{"compound": "C₁₄H₈N₂O₉Ru₃", "space_group": "P-1", "method": "r2SCAN+rVV10", "cell volume per atom [Å^3/atom]": 12.5}
{"compound": "Na₄P₄O₈N₄H₄·2H₂O", "space_group": "C2/c", "method": "r²SCAN", "cell volume per atom [Å^3/atom]": 10.6}
{"compound": "Co1 Ta1 Zn1", "space_group": "Cmcm", "method": "r²SCAN", "cell volume per atom [Å^3/atom]": 13.7}
{"compound": "AuGeS", "space_group": "Amm2", "method": "r²SCAN", "cell volume per atom [Å^3/atom]": 21.8}
{"compound": "Al1 V6 W5", "space_group": "Cmmm", "method": "r²SCAN", "cell volume per atom [Å^3/atom]": 14.4}
{"compound": "Ag8 Sn1 Te6", "space_group": "Pmn2₁", "method": "r2SCAN+rVV10", "cell volume per atom [Å^3/atom]": 26.9}
{"compound": "Br6 Li2 Pa1", "space_group": "P-31c", "method": "r2SCAN+rVV10", "cell volume per atom [Å^3/atom]": 28.7}
{"compound": "SrTiIr", "space_group": "P4/nmm", "method": "r²SCAN", "cell volume per atom [Å^3/atom]": 25.8}
{"compound": "Al2 Nb1 Pd1", "space_group": "P4/mmm", "method": "r²SCAN", "cell volume per atom [Å^3/atom]": 15.4}
{"compound": "Hf1 In5 Pd6", "space_group": "Cmmm", "method": "r²SCAN", "cell volume per atom [Å^3/atom]": 17.5}
{"compound": "Ag1 Nd3 Se7 Si1", "space_group": "P6₃", "method": "r2SCAN+rVV10", "cell volume per atom [Å^3/atom]": 24.7}
{"compound": "Cu2 Mg1 Sb1 Se4", "space_group": "I-42m", "method": "r2SCAN+rVV10", "cell volume per atom [Å^3/atom]": 24.4}
{"compound": "Rh4 Sc2 Y1 Zn1", "space_group": "R-3m", "method": "r²SCAN", "cell volume per atom [Å^3/atom]": 16.5}
{"compound": "Br8 Mg2 Mn1 Na1", "space_group": "P2/m", "method": "r2SCAN+U+rVV10", "cell volume per atom [Å^3/atom]": 26.7}
{"compound": "TiRh2Al3", "space_group": "P4/mmm", "method": "r²SCAN", "cell volume per atom [Å^3/atom]": 14.2}
{"compound": "Au1 Ba6 Ir1 Pd2", "space_group": "R3", "method": "r²SCAN", "cell volume per atom [Å^3/atom]": 40.1}
{"compound": "Au1 C2 Ge1 V4", "space_group": "P-6m2", "method": "r²SCAN", "cell volume per atom [Å^3/atom]": 12.1}
{"compound": "La2 Pt7", "space_group": "R-3m", "method": "r²SCAN", "cell volume per atom [Å^3/atom]": 19.1}
{"compound": "Ag3 Sc1 Te6 Y2", "space_group": "C2/m", "method": "r2SCAN+rVV10", "cell volume per atom [Å^3/atom]": 27.9}
{"compound": "Co1 Ga2 Ir2 Mn1 Ti2", "space_group": "P-4m2", "method": "r²SCAN", "cell volume per atom [Å^3/atom]": 14.0}
{"compound": "Co1 Ga3 Ti12", "space_group": "Pmm2", "method": "r²SCAN", "cell volume per atom [Å^3/atom]": 16.0}
{"compound": "Cl10 O1 Rb4 Ru2", "space_group": "I4/mmm", "method": "r2SCAN+rVV10", "cell volume per atom [Å^3/atom]": 26.5}
{"compound": "Ga4 Rh2 Sr3", "space_group": "C2/m", "method": "r²SCAN", "cell volume per atom [Å^3/atom]": 23.7}
{"compound": "LaNi4Pd8", "space_group": "I4/mmm", "method": "r²SCAN", "cell volume per atom [Å^3/atom]": 15.0}
{"compound": "Al1 Ir2 Y2", "space_group": "C2/c", "method": "r²SCAN", "cell volume per atom [Å^3/atom]": 20.4}
{"compound": "Ag2 F6 Li2 Zn1", "space_group": "C2/m", "method": "r²SCAN", "cell volume per atom [Å^3/atom]": 12.0}
{"compound": "K2Mg(SO4)2·6H2O", "space_group": "P21/c", "method": "r²SCAN", "cell volume per atom [Å^3/atom]": 10.5, "experiment": "volume 10.65 Å³/atom (diffraction)"}
{"compound": "Mn2CrTaO6", "space_group": "R3", "method": "r2SCAN+U", "cell volume per atom [Å^3/atom]": 10.9}
{"compound": "ordered Sr₀.₅Ca₀.₅RuO₄", "space_group": "P-3m1", "method": "r²SCAN", "cell volume per atom [Å^3/atom]": 17.7}
{"compound": "Ge2 La2 Mn2 N1", "space_group": "C2/m", "method": "r²SCAN", "cell volume per atom [Å^3/atom]": 19.6}
{"compound": "Ca2Zn3Si", "space_group": "Fmmm", "method": "r²SCAN", "cell volume per atom [Å^3/atom]": 20.7}
{"compound": "Cs3 Np3 S8 Sn1", "space_group": "R-3m", "method": "r2SCAN+rVV10", "cell volume per atom [Å^3/atom]": 31.2}